AgCu5Sn2 (Amm2) by OFR2 (remark: doubtful) → DOS near E_F (about ±0.2 eV) 0.285 states/eV per atom
Ni2ZnGe (P4/mmm) by PBEsol → Debye temperature from elastic constants 317.2 K
Y2CS (R3m), -0.75% biaxial strain in the (11-20) plane by MS1 → theoretical E_g 0.68 eV
monoclinic Zr₈AgAuIn₂ (C2/m), +1% biaxial strain in the (001) plane by r2SCAN (remark: doubtful) → strain-induced change in total energy 1.580 meV/atom
rhombohedral SnCl₃ (R-3) by r2SCAN+D3(BJ) → lowest optical phonon frequency at Γ (imaginary shown as negative) 31.72 cm^-1
rocksalt MgTe, at 2 GPa by MN12-SX → theoretical E_g 1.70 eV [experimental value: MgTe (F-43m) at ambient pressure: band gap 3.5 eV (quoted in the Experimental column of Table 1)]
ZnPbAsSb (Cc) by PET-MAD-S 1.6 (machine-learned potential) (remark: without LO-TO splitting) → maximum zone-center phonon frequency (no LO-TO splitting) 240 cm^-1
tetragonal ordered Hf₀.₅Zr₁.₅Hg (P4mm) by PBEsol → cell volume per atom 21.5 Å3/atom